Simulation summary

Q: What does r2SCAN+U give for a neutral manganese monovacancy (V_Mn) in Ca4MnF10 (space group R-3m) (Mn-rich)?
A: The formation enthalpy is 5.63 eV.

Task: estimate the HSE06 hybrid DFT result for lithium borocarbide (LiBC) (space group P6_3/mmc).
Answer: calculated E_g 1.60 eV

Q: What does r2SCAN meta-GGA give for Sr2Rh3 (space group Cmce)?
A: The modulus of rigidity is 28 GPa and the E is 75 GPa.

Task: estimate the r2SCANh result for Cu16Si8OSe16S7 (space group Pm).
Answer: net magnetic moment μ 0.00 μ_B/atom

Task: estimate the r2SCAN+rVV10 result for Y3Pt2Ga9 (space group Immm).
Answer: ΔE_f -0.78 eV per atom

Q: What does r2SCAN meta-GGA give for the (201) surface of Fe5CoGa2 (space group Pbam)?
A: The surface formation energy is 1.91 J m⁻².

Q: What does r2SCAN, against HSE06's band edges give for boron on a lattice site (B_C) in cubic diamond (carbon)?
A: The deepest defect transition level, from the nearer of the VBM and CBM is 0.28 eV and the acceptor charge transition level referenced to the VBM is 0.28 eV.

Task: estimate the r2SCAN+U result for Ca2Ni3O8 (space group C2/m).
Answer: relative volume change on filling with lithium 3.8 %, average lithium insertion voltage 3.72 V, ΔE vs. competing phases (Li-filled host) 14 meV per atom and mean lithium binding energy at interstitial sites 3.72 eV

Task: estimate the r2SCAN meta-GGA result for TbNi4Si (space group Cmmm) (remark: 4f moments left out).
Answer: net magnetic moment μ 0.00 μ_B/atom

Task: estimate the r2SCAN meta-GGA result for PrNiGe (space group I41md).
Answer: bulk modulus B_0 99 GPa

Task: estimate the r2SCAN meta-GGA result for the (01-12) surface of NdCuO2 (space group R-3m) (remark: 4f levels left out).
Answer: electron affinity at the semilocal level 1.99 eV and ionization energy (IE) calculated with a semilocal XC functional 4.64 eV

Task: estimate the r2SCAN meta-GGA result for the (110) surface of KAg15Al16Te8Se24 (space group P1).
Answer: surface formation energy 0.40 J m⁻²

Q: What does r2SCAN+rVV10 give for the (001) surface of Cu2ZnSiTe2Se2 (space group C2) (remark: perhaps lowered by a distortion)?
A: The surface formation energy is 0.63 J m⁻².

Q: What does HSE06+D3 give for beta-antimony(III) bromide?
A: The mean atomic volume is 32.0 Å3/atom.
Measurements on SbBr3 (Pnma) find a volume of 34.31 Å³/atom (diffraction).

Q: What does BEEF-vdW, on RPBE's structures give for the (10-12) surface of C14 MgIr2?
A: The O adsorption energy (BEEF-vdW) is -0.43 eV, the BEEF-vdW-computed energy of adsorption for CO is -2.17 eV and the BEEF-vdW adsorption energy difference E_ads(O) − E_ads(CO) is 1.75 eV.

Q: What does HSE06 with spin-orbit coupling give for cadmium pyrosulfate (CdS2O7) (space group P2_1/c)?
A: The calculated E_g is 6.32 eV.